{"compound": "hcp Hf", "space_group": "P6₃/mmc", "method": "LDA", "DOS within ~0.2 eV of E_F [states/eV per atom]": 0.810, "Fermi velocity averaged over the Fermi surface [10⁵ m/s]": 3.409}
{"compound": "MoO₅W", "space_group": "Amm2", "system": "under biaxial strain of -0.5% in the (100) plane", "method": "MACE-MPA-0 (machine-learned potential)", "E_strain [meV per atom]": 0.825, "average in-plane normal stress (+ tensile, − compressive) [GPa]": -1.855}
{"compound": "B2 RuTi", "space_group": "Pm3̄m", "method": "LDA", "remark": "without LO-TO splitting", "maximum zone-center phonon frequency (no LO-TO splitting) [cm^-1]": 234}
{"compound": "gamma-AlTi", "system": "ε_[100] = -2%, uniaxial", "method": "EAM (force field)", "E_strain [meV per atom]": 3.978, "σ (uniaxial, tension positive) [GPa]": -3.911}
{"compound": "CuFPSn", "space_group": "P4/mmm", "method": "SCAN", "remark": "doubtful: it includes the strain energy of another functional's geometry", "enthalpy of formation [eV/atom]": -0.69}
{"compound": "AgAlBr₂Cl₂", "space_group": "Cm", "method": "PET-OMAD-S+D3(BJ) (machine-learned potential)", "Voigt–Reuss–Hill shear modulus [GPa]": 12.51, "polycrystalline Young's modulus (Hill) [GPa]": 32.32}
{"compound": "HfSTe", "system": "2D form", "method": "PET-OMat-S (machine-learned potential)", "enthalpy of formation [eV/atom]": -1.05}
{"compound": "Pb7S6Se", "space_group": "C2/m", "system": "+2% uniaxial strain along [001]", "method": "HSE06@PBE", "computed E_g (direct) [eV]": 0.795}
{"compound": "La₂O₆ScY", "space_group": "P3m1", "method": "PBE", "remark": "doubtful", "average electron effective mass [m_0]": 1.68}
{"compound": "MgS₂SeZn₂", "space_group": "P3m1", "method": "PBE", "enthalpy of formation [eV/atom]": -0.95}
{"compound": "ILuO", "space_group": "P4/nmm", "system": "under biaxial strain of +1% in the (001) plane", "method": "PBE+D3(BJ)", "remark": "without LO-TO splitting", "maximum zone-center phonon frequency (no LO-TO splitting) [cm^-1]": 520}
{"compound": "cubic perovskite BaNbO₃", "method": "MACE-MPA-0 (machine-learned potential)", "bulk modulus B [GPa]": 156}
{"compound": "LiNaSe₆Ta₂", "space_group": "Cmmm", "method": "r2SCAN", "density [g/cm³]": 6.151, "average distance from each atom to its closest neighbor [Å]": 2.630, "lattice parameter a [Å]": 9.572, "lattice constant b [Å]": 9.596, "lattice parameter c [Å]": 5.088, "average Se-site bond length (2 nearest neighbors) [Å]": 2.548}
{"compound": "As₄Eu₂Fe₁₂P₃", "space_group": "P6̄", "method": "PBE+U", "enthalpy of formation [eV/atom]": -0.37}
{"compound": "CaPb3", "space_group": "Pm-3m", "method": "PBEsol", "mean atomic volume [Å³ per atom]": 28.7, "observed": "volume = 29.25 Å³/atom (diffraction)"}
{"compound": "Cs₂I₆Sn", "space_group": "Fm3̄m", "method": "revPBE", "Voigt-Reuss-Hill Poisson ratio ν_VRH": 0.284, "polycrystalline longitudinal sound velocity [km/s]": 1.298, "transverse elastic wave velocity in the polycrystal [km/s]": 0.713, "Debye temperature derived from elastic moduli [K]": 61.87}